First-principles data

* Hf2CaBaO6 (space group No. 225): GGA-PBE (remark: doubtful) directionally averaged hole effective mass (harmonic mean) 1.289 m_e
* PbInLi2 (space group No. 225): GGA-PBEsol (remark: without LO-TO splitting) highest optical phonon frequency at Γ 279 cm^-1
* Mn3O4 (space group No. 43): PBE+U maximum local spin moment 4.522 Bohr magnetons; vs experimental value: Mn3O4 (I41/amd): ordered moment 4.2 μB (give or take 0.1, for Mn²⁺ on the tetrahedral site, the largest, at 10 K, by neutron diffraction, on a powder of the natural mineral)
* Cd3Hg2Te5 (space group R3m), -1% biaxial strain in the (100) plane: GGA-PBE lattice parameter c 56.74 Å, density 6.326 g/cm^3, average nearest-neighbour interatomic distance 2.858 Å, shortest Cd–X distance (X in the first shell) 2.852 Å, d_max from Cd to its first coordination shell 2.868 Å, perpendicular strain ε_⊥ along the (100) normal 0.898 %